HSEsol run on Sc2C (#164), (11-20) surface, 6.6 Å film finished: calculated energy gap = 0.00 eV
HSE run on Zr2RhAu6 (#12), (010) surface, 3.8 Å film finished: calculated energy gap = 0.00 eV
HSE run on BiAsSe3 (#160), sheet, 1 layer finished: calculated energy gap = 1.28 eV
HISS run on Zr4CuC2N (#166) finished: calculated energy gap = 0.00 eV
HSE run on Rb2NaRhBr6, (10-10) film, about 13 Å thick (on the ordered crystal's own axes) finished: calculated energy gap = 3.21 eV
mBJ run on K2LiSb (#63) finished: calculated energy gap = 1.84 eV
r²SCAN run on MgCu2SiS4 (I-42m) finished: calculated energy gap = 2.12 eV; vs measured: MgCu2SiS4 (Pmn21): optical gap = 3.2 eV (at an unstated temperature, by diffuse reflectance)
GGA-PBEsol run on Fr2TeS2 (#36), (110) surface, 19.2 Å film finished: calculated energy gap = 1.29 eV
rev-vdW-DF2 run on LuCu2Si2 (#139) finished: calculated energy gap = 0.00 eV; vs measured: band gap = 0 eV (a metal, no gap)
HSE run on MgCdSeTe (#160), (11-20) surface, 8.8 Å film finished: calculated energy gap = 2.72 eV
HSE run on LaRuGe3 (I4mm), (100) surface, 6.6 Å film finished: calculated energy gap = 0.00 eV
SG4 run on InAlSe2 (#140) finished: calculated energy gap = 0.00 eV